Calculated properties

(11-20)-oriented rhombohedral ZrVC2 surface [R-3m], 6.2 Å thick film by LDA => work function 3.8 eV
HgZnSSe [P3m1] by rSCAN => computed band gap 0.3 eV
(0001)-oriented α-quartz silicon(IV) oxide surface [P3_221], 7.3 Å thick film by PBEsol => computed band gap 3.6 eV [experimental value: bulk SiO2 (quartz, P3121): band gap = 9.0 eV (approximate)]
ScSbTe3, Pb substituting for Sc in a sheet, 1 in 4 by PBEsol (remark: doubtful) => work function 5.3 eV
(001)-oriented orthorhombic nickel monosilicide surface [Pnma], 13.8 Å thick film by r²SCAN => work function 4.5 eV [experimental value: NiSi (Pnma): work function = 4.82 eV]
trigonal Cd5ZnSSe5 [P3m1], V_Cd[0] (site 3 of 5), cell size N_atoms = 36 by PBE (remark: doubtful: the moment doesn't fit the electron count, so bands are partly filled on this k-mesh) => computed widest gap near the Fermi level 0.461 eV, computed gap between filled and empty levels 0.000 eV
MgZn4O5 [I4/mmm], Sn substituting for Zn (site 2 of 2), 1 in 20 by PBEsol => computed gap between filled and empty levels 0.695 eV
Ba5CdO6 [Pmmm] by PBEsol => density 6.416 g/cm³, mean distance to the nearest neighbour 2.616 Å, lattice constant a 3.773 Å, lattice constant b 5.410 Å, lattice constant c 11.35 Å, mean distance from Ba to its 6 nearest neighbours 2.709 Å
cobalt metal (Co), thin film exposing the (001) face, roughly 12 Å in thickness, outermost Co sites occupied by Ni by WC => magnetic moment 1.4 μB/atom
hexagonal Ag3Cu2In [P-6m2], Cu_Ag[0] (next to 12 Ag), cell size N_atoms = 24 by PBE => mean outward shift of the defect site's first shell of neighbours -0.034 Å, largest shift of a host atom 0.088 Å
(010)-oriented γ-caesium lead triiodide surface [Pnma], 7.3 Å thick film by WC => ionization potential 6.0 eV [experimental value: CsPbI3 (orthorhombic perovskite, Pnma): ionisation energy = 6.25 eV (film, UPS with fitted band onset)]
monoclinic ordered Ge0.125Si0.875 [C2/m] by PBE => lattice constant a 15.55 Å, lattice constant b 7.778 Å, lattice constant c 5.498 Å, β of the conventional cell 90.00 °
rhombohedral CoNiSi4 [R-3m] by PET-OMat-S (machine-learned potential) => volume 13 Å³/atom
SnC [P63mc], neutral Sn vacancy (site 2 of 2), 32-atom cell, Sn-rich by r²SCAN (remark: doubtful: it includes the strain energy of another functional's geometry) => formation energy 6.2 eV
(100)-oriented orthorhombic TaVO4 surface [Cmmm], 6.6 Å thick film by vdW-DF (remark: doubtful: it includes the strain energy of another functional's geometry) => surface energy 0.9 J/m2
tetragonal Fe3Co2Ni [P4/mmm], Cu_Ni, 1 out of 4 by PBE => density of states within about 0.4 eV of the Fermi level 0.938 states/eV per atom, spin polarisation near the Fermi level -67.89 %, net spin moment of the cell 49.57 μB, largest spin moment on one atom 2.793 μB
L10 AuAg [P4/mmm] by PW91 (remark: doubtful: it includes the strain energy of another functional's geometry) => formation energy -0.1 eV/atom [experimental value: Ag0.5Au0.5 (alloy, Fm-3m): formation enthalpy = -0.95 kcal/mol (solid solution)]
HfTiSSe3 [Pm], sheet, 2 layers by PBE (remark: doubtful) => density of states within about 0.2 eV of the Fermi level 0.139 states/eV per atom
h-TiAl2, V_Al[0] (site 3 of 3), supercell of 36 atoms, under titanium-rich conditions by LAK (remark: doubtful: it includes the strain energy of another functional's geometry) => formation energy 2.0 eV
(11-20)-oriented anti-NiAs-type niobium(III) nitride surface, 9.0 Å thick film by PBE => mean distance to the nearest neighbour 2.121 Å, distance between the film's outermost nuclei 7.420 Å, shortest distance between two atoms 2.025 Å
reidite (ZrSiO4) [I41/a], (001) surface, 5.2 Å film by LDA => electron affinity 3.6 eV
monoclinic CoPtSi2 [P2_1] by PBE => density of states within about 0.2 eV of the Fermi level 0.399 states/eV per atom
tetragonal TiVMnCo [P4mm] by PBEsol => density of states within about 0.4 eV of the Fermi level 0.853 states/eV per atom, spin polarisation near the Fermi level 21.22 %, largest spin moment on one atom 0.602 μB
Ge2SiN4 [Cc] by SevenNet-0 (machine-learned potential) => volume 11 Å³/atom